Computed values

Task: estimate the GGA-PBE result for Na4WO5 [P-1].
Answer: volume 12 Å³ per atom

Q: What does r²SCAN give for LiGe [I41/amd]?
A: The volume is 16 Å³ per atom.
Experiment gives LiGe (I41/a) a volume of 17.23 Å³/atom (293 K, diffraction).

Q: What does r²SCAN give for Na3MoRh2As3 [No. 11]?
A: The volume is 19 Å³ per atom.

Q: What does GGA-PBE give for Co2Be [I4/mcm]?
A: The volume is 10 Å³ per atom.

Task: estimate the HSE06 result for calcium carbonate [No. 19].
Answer: volume 12 Å³ per atom
Experimentally, it has a volume of 12.11 Å³/atom (diffraction).

Q: What does r2SCAN+rVV10 give for Li3EuSb2 [No. 164]?
A: The volume is 22 Å³ per atom.

Task: estimate the r2SCAN+D4 result for HgIBr [Pca21].
Answer: volume 37 Å³ per atom

Task: estimate the r2SCAN+rVV10 result for EuBi3O4Cl4 [No. 25].
Answer: volume 18 Å³ per atom

Q: What does r2SCAN+rVV10 give for CrTiO3 [No. 161]?
A: The volume is 10 Å³ per atom.

Q: What does r²SCAN give for ZrIrP [No. 62]?
A: The volume is 15 Å³ per atom.

Task: estimate the r²SCAN result for Cs3MoO3 [No. 148].
Answer: volume 26 Å³ per atom

Q: What does GGA-PBE give for chalcopyrite copper thiogallate?
A: The volume is 19 Å³ per atom.
Experimentally, it has a volume of 18.75 Å³/atom (diffraction).

Task: estimate the GGA-PBE result for lead(IV) fluoride [No. 98].
Answer: volume 32 Å³ per atom
Experiment gives PbF4 (I4/mmm) a volume of 14.48 Å³/atom (diffraction).

Q: What does r²SCAN give for LiAgAl2Se4 [No. 82]?
A: The volume is 24 Å³ per atom.

Q: What does r²SCAN give for CaFe3Tc4O12 [No. 204]?
A: The volume is 11 Å³ per atom.

Task: estimate the r2SCAN+D4 result for monoclinic diarsenic tritelluride.
Answer: volume 30 Å³ per atom
When As2Te3 (C2/m) is measured, the volume is 28.45 Å³/atom (diffraction).

Q: What does r2SCAN+U give for CoMnF4 [I41md]?
A: The volume is 12 Å³ per atom.

Q: What does r²SCAN give for terbium oxysulfide [No. 164]?
A: The volume is 17 Å³ per atom.

Task: estimate the r²SCAN result for lithium magnesium borate [No. 15].
Answer: volume 9 Å³ per atom

Q: What does r²SCAN give for RbIF4 [No. 140]?
A: The volume is 21 Å³ per atom.

Q: What does r²SCAN give for EuRh2Si2 [No. 139]?
A: The volume is 17 Å³ per atom.

Task: estimate the r²SCAN result for Ag3Sb [No. 59].
Answer: volume 19 Å³ per atom
As measured, Ag3Sb (Pmmn) has a volume of 19.03 Å³/atom (diffraction).

Q: What does GGA-PBE give for CsKTe [No. 129]?
A: The volume is 49 Å³ per atom.

Q: What does HSE06 give for NaRhF6 [No. 119]?
A: The volume is 16 Å³ per atom.